{"formula": "Mn₂Hg₂₉Li₄Se₃₂", "sg": "Cmm2", "xc": "r²SCAN+rVV10", "remark": "the magnetic order is undecided", "largest atomic moment [μB]": 4.28}
{"formula": "Ni₆LiKSb₂O₁₂", "sg": "C2/m", "xc": "r²SCAN+U", "remark": "the magnetic order is undecided", "largest atomic moment [μB]": 1.67, "magnetisation [T]": 0.17, "lead of parallel spins over the best other order [meV per magnetic atom]": -36}
{"formula": "CrMn₂SbO₆", "sg": "R3", "xc": "r²SCAN+U", "largest atomic moment [μB]": 4.17, "magnetisation [T]": 0.00, "lead of parallel spins over the best other order [meV per magnetic atom]": -31, "expt.": "CrMn2SbO6 (P21/c): ordered moment = 4.8 μB (for Mn, 2 K, neutron powder diffraction)"}
{"formula": "GdZr6WO16", "sg": "I422", "xc": "r²SCAN", "remark": "the magnetic order is undecided", "largest atomic moment [μB]": 6.88, "magnetisation [T]": 0.34, "lead of parallel spins over the best other order [meV per magnetic atom]": -2}
{"formula": "CoFe₃Sc₂", "sg": "P4̄3m", "xc": "r²SCAN", "largest atomic moment [μB]": 2.56, "magnetisation [T]": 0.90, "size of the spin polarisation at Fermi level [%]": 20, "lead of parallel spins over the best other order [meV per magnetic atom]": 156}
{"formula": "AuAg₂₄Sr₇F₄₈", "sg": "Cmm2", "xc": "r²SCAN", "remark": "the magnetic order is undecided", "largest atomic moment [μB]": 0.46, "magnetisation [T]": 0.06}
{"formula": "Mg3FeO4", "sg": "Pm-3m", "xc": "r²SCAN+U", "largest atomic moment [μB]": 3.41, "magnetisation [T]": 0.00, "lead of parallel spins over the best other order [meV per magnetic atom]": -87}
{"formula": "In3Ti8O17", "sg": "C2/m", "xc": "r²SCAN", "remark": "the magnetic order is undecided", "largest atomic moment [μB]": 0.05, "magnetisation [T]": 0.03, "size of the spin polarisation at Fermi level [%]": 63}
{"formula": "Au₃AgPd₄Ni₂", "sg": "Pmma", "xc": "r²SCAN+rVV10", "remark": "the magnetic order is undecided", "largest atomic moment [μB]": 0.90, "magnetisation [T]": 0.00, "size of the spin polarisation at Fermi level [%]": 0.00, "lead of parallel spins over the best other order [meV per magnetic atom]": -2}
{"formula": "W₂Cu₃O₈", "sg": "P1̄", "xc": "r²SCAN", "remark": "the magnetic order is undecided", "largest atomic moment [μB]": 0.67, "magnetisation [T]": 0.08, "lead of parallel spins over the best other order [meV per magnetic atom]": 0.0}
{"formula": "Ba8Nb7O24", "sg": "P3m1", "xc": "r²SCAN", "remark": "the magnetic order is undecided", "largest atomic moment [μB]": 0.10, "magnetisation [T]": 0.01, "size of the spin polarisation at Fermi level [%]": 16}
{"formula": "V₄NaS₈", "sg": "Cm", "xc": "r²SCAN", "remark": "the magnetic order is undecided", "largest atomic moment [μB]": 1.33, "magnetisation [T]": 0.22, "size of the spin polarisation at Fermi level [%]": 100}